{"formula": "willemite-II Si3N4", "case": "at 3 gigapascals", "expt.": "Si3N4 (P63/m) at ambient pressure: highest zone-centre phonon 1047 cm⁻¹ (Raman)", "xc": "PBEsol", "remark": "without LO-TO splitting", "highest phonon wavenumber at q = 0 (without LO–TO splitting) [cm⁻¹]": 934}
{"formula": "YAlB2N4", "sg": "Pm", "xc": "PET-OMat-S (machine-learned potential)", "remark": "without LO-TO splitting", "highest phonon wavenumber at q = 0 (without LO–TO splitting) [cm⁻¹]": 1191}
{"formula": "Ca2HfGeO6", "sg": "P4/mmm", "xc": "CHGNet 0.3.0 (machine-learned potential)", "remark": "without LO-TO splitting", "highest phonon wavenumber at q = 0 (without LO–TO splitting) [cm⁻¹]": 819}
{"formula": "zinc-blende ZnS", "case": "(001) in-plane biaxial strain of +3%", "expt.": "unstrained ZnS (F-43m): highest zone-centre phonon 278 cm⁻¹ (at 16 K, by Raman scattering)", "xc": "Stillinger-Weber (force field)", "remark": "without LO-TO splitting", "highest phonon wavenumber at q = 0 (without LO–TO splitting) [cm⁻¹]": 465}